crystal, space group, case, lab value, functional, remark, result
HfTaFe4, P6_3mc, -, -, PBEsol, doubtful: it includes the strain energy of another functional's geometry, ΔH_f -0.3 eV atom⁻¹
Ti4WC5, R-3m, +1.6% biaxial strain in the (0001) plane, -, LDA, -, "near-Fermi-level density of states (DOS, window half-width ≈ 0.2 eV) 0.283 states/eV per atom"
Li3Ni3TeO8, R-3m, -2.4% biaxial strain in the (0001) plane, -, PBEsol, -, volume 9 Å³ per atom
Ga4TeSe2S, R3m, -, -, PET-OMat-S+D3(BJ) (machine-learned potential), -, volume 25 Å³ per atom
Sr2HfTiO6, Pmm2, +3% biaxial strain in the (010) plane, -, PBEsol, doubtful, hole effective mass m_h* harmonically averaged over directions 1.455 m₀
KNaBi2O6, R3, -, -, PBE0, -, theoretical band-gap energy 3.0 eV
ordered CrP0.5As0.5, Pmn2_1, +2% uniaxial strain along [010], -, PBE, -, longest P–X distance (X = first-shell neighbor) 2.806 Å; strain averaged over the two transverse directions -0.521 %
MnGa4, Im-3m, -, "ordered moment = 0.8 μB (for Mn, at 1.5 K, by neutron powder diffraction, on a polycrystal)", PBE, -, highest spin moment of any atom 1.093 Bohr magnetons
Zn2SnGeO6, R3, -0.8% biaxial strain in the (0001) plane, -, PBEsol, -, volume 10 Å³ per atom
NbNiSi, F-43m, -0.75% biaxial strain in the (111) plane, -, LDA, -, "near-Fermi-level density of states (DOS, window half-width ≈ 0.2 eV) 0.890 states/eV per atom; ⟨v_F⟩ 3.246 10⁵ m/s; strain energy per atom 1.737 meV/atom; average in-plane stress (tensile positive) -2.468 GPa"
MoCr2Si6, C222, +0.5% biaxial strain in the (010) plane, -, PBEsol, -, longest Cr–X distance (X = first-shell neighbor) 2.602 Å; out-of-plane strain ε_⊥ for the (010) orientation -0.224 %
ordered NbW0.75Mo0.25, Pm, -3% biaxial strain in the (001) plane, -, r2SCAN, -, volume 16 Å³ per atom